Calculated properties

compound	space group	case	theory	result	expt.
Li2CrO4	Cmcm	V substituting for Cr, 25% V	AM05	net spin magnetization integrated over the cell 0.993 μB; maximum site-projected spin moment 0.201 μB	-
ordered Hf₀.₅Ti₀.₅O₂	No. 12	-	DFT-PBEsol	formation energy -3.39 eV per atom	HfTiO4 (orthorhombic alpha-PbO2 type, disordered, Pbcn): formation enthalpy = -2034 kJ/mol (powder, 298 K, oxide-melt solution calorimetry with tabulated oxide enthalpies)
InCl	No. 63	(001) slab, 11.2 Å film	DFT-PBEsol	calculated bandgap 1.48 eV	-
ordered Ge₀.₇₅Si₀.₂₅O₂	No. 3	neutral germanium vacancy (VGe) (site 2 of 3), 24-atom cell, from the pure elements	MACE-MPA-0+D3(BJ) (machine-learned potential)	E_form 10.42 eV	-